Computed values

Formula & Space group & Case & Method & Cell volume per atom [Å3/atom] & measured \\
\hline
ScTi6V & P-6m2 & - & LDA & 16.2 & - \\
CuAu-ordered Ga$_{0.5}$Al$_{0.5}$N & - & - & PBEsol & 10.9 & - \\
ordered Al$_{0.75}$In$_{0.25}$Sb$_{0.5}$As$_{0.5}$ & No. 25 & - & PBEsol & 27.2 & - \\
ordered Ca$_{0.5}$Sr$_{0.5}$ZrO$_3$ & No. 123 & - & PET-OMat-S (machine-learned potential) & 14.3 & - \\
B1 InSb & - & - & PBE & 28.9 & InSb (F-43m): volume 34.12 Å³/atom (diffraction) \\
zincblende CdO & - & - & SevenNet-0+D3(BJ) (machine-learned potential) & 16.7 & CdO (Fm-3m): volume 12.94 Å³/atom (diffraction) \\
HfNbO4 & P-4m2 & - & SevenNet-0 (machine-learned potential) & 11.2 & - \\
CrMnPSb & P3m1 & - & PET-OMat-S (machine-learned potential) & 16.4 & - \\
ordered GaTe$_{0.25}$Se$_{0.75}$ & No. 10 & +1.5% equibiaxial strain in (001) & PET-MAD-S 1.6+D3(BJ) (machine-learned potential) & 26.5 & - \\
Ni$_3$GeO$_5$ & No. 129 & - & PBE+U & 11.2 & - \\
La$_2$TiCo$_{16}$ & No. 160 & - & PBE & 13.3 & - \\
ordered SnHf$_{0.5}$Ti$_{0.5}$O$_3$ & No. 123 & - & PBEsol & 12.9 & - \\